Simulation summary

orthorhombic Y$_2$AlN$_3$ in Immm, #71, +0.8% isotropic strain within the (010) plane
functional: r2SCAN
theoretical energy band gap: 1.03 eV

SrSeO4 in I41/amd
functional: evGW@r2SCAN
theoretical energy band gap: 8.10 eV

Co2Si in Fm-3m
functional: PBEsol
theoretical energy band gap: 0.00 eV
expt.: Co2Si (Pnma): band gap 0 eV (metallic, no gap)

trigonal TiSnPtSe$_6$ in P3m1, #156
functional: PBEsol+DMFT
theoretical energy band gap: 0.00 eV

monoclinic GaSbO$_4$ in C2/m, #12
functional: HSE06
theoretical energy band gap: 3.32 eV

GaAl3P3As in Amm2
functional: r2SCAN+SOC
theoretical energy band gap: 1.57 eV

trigonal ordered W$_{0.25}$Mo$_{0.75}$N in P3m1, #156
functional: HSE06
theoretical energy band gap: 0.00 eV

rhombohedral Zn$_2$Mg$_2$SeTe$_3$ in R3m, #160, uniaxial strain ∥ [11-20]: -2%
functional: HSE06
theoretical energy band gap: 2.34 eV

cubic Rh$_4$Sn$_3$Pb$_5$ in P-43m, #215
functional: AM05
theoretical energy band gap: 0.00 eV

LuCoC in P42/mmc
functional: HSE06
theoretical energy band gap: 0.00 eV

tetragonal ordered Sr$_{0.25}$Ca$_{0.75}$S in P4/mmm, #123, uniaxial strain ∥ [110]: +1.5%
functional: HSE06
theoretical energy band gap: 3.43 eV

rhombohedral As$_2$Se$_3$ in R-3m, #166
functional: PBEsol+D3
theoretical energy band gap: 0.34 eV
expt.: As2Se3 (amorphous): optical gap 1.76 eV (300 K, liquid quenched)

ZrMoZn4 in F-43m, +1% biaxial strain in the (111) plane, other dimensions held
functional: r2SCAN
theoretical energy band gap: 0.00 eV

rhombohedral LiCu$_3$ in R-3m, #166
functional: r2SCAN
theoretical energy band gap: 0.00 eV

tetragonal VAu in P4/nmm, #129
functional: HSE06
theoretical energy band gap: 0.00 eV

monoclinic In$_3$GaS$_4$Te$_2$ in Cm, #8
functional: HISS
theoretical energy band gap: 0.78 eV

hexagonal Mo$_2$RuAl$_3$ in P6$_3$/mmc, #194
functional: HSE06
theoretical energy band gap: 0.00 eV

InAl7N5As2P in Pm
functional: HSE06
theoretical energy band gap: 0.52 eV

Sr3S2Te in P-3m1, on the lattice of Ba3S2Te
functional: HSE06
theoretical energy band gap: 2.68 eV

trigonal BaVZnF$_6$ in P312, #149
functional: ωB97X
theoretical energy band gap: 7.54 eV

cubic ordered Ga$_{0.25}$Al$_{0.75}$N in P-43m, #215
functional: evGW0@r2SCAN
theoretical energy band gap: 5.11 eV
expt.: Ga0.25Al0.75N (alloy, wurtzite, P63mc): band gap 5.25 eV (film, 300 K, deep-UV photoluminescence)

tetragonal Mo$_2$RuAl in P4mm, #99
functional: PBEsol
theoretical energy band gap: 0.00 eV

cubic PdAlSb in F-43m, #216, fixed NiAlSb cell
functional: HSE06
theoretical energy band gap: 0.00 eV

trigonal ordered InP$_{0.75}$As$_{0.25}$ in P3m1, #156
functional: LDA
remark: doubtful: the gap is so narrow that the bands may be crossed or inverted
theoretical energy band gap: 0.07 eV

Al2SSe2 in I41md
functional: r2SCAN0
theoretical energy band gap: 4.53 eV

trigonal Ga$_2$AlN$_3$ in P3m1, #156, external pressure of 20 GPa
functional: HSE06
theoretical energy band gap: 4.28 eV
expt.: Ga2AlN3 (alloy, P63mc): band gap 4.09 eV (film, photoluminescence peak)

tetragonal In$_2$Ga$_5$As$_7$ in I-4m2, #119
functional: HSE03+SOC
theoretical energy band gap: 0.65 eV

Mg3V2O8 in Cmce
functional: HSE06
theoretical energy band gap: 4.96 eV
expt.: optical gap 3.85 eV (fundamental absorption boundary, optical absorption)

Sn3SiS4Te4 in P1
functional: DD-r2SCANH
theoretical energy band gap: 2.11 eV

MoIrGe in F-43m
functional: LDA
theoretical energy band gap: 0.00 eV

orthorhombic ZnGeN$_2$ in Pna2$_1$, #33, +2.25% isotropic strain within the (001) plane
functional: SOGGA11
theoretical energy band gap: 1.90 eV
expt.: unstrained ZnGeN2 (beta-NaFeO2-type orthorhombic, Pna21): band gap 3.4 eV (powder, UV-vis diffuse reflectance)

rhombohedral Sr$_2$Ir$_3$Rh in R-3m, #166
functional: HSE06
theoretical energy band gap: 0.00 eV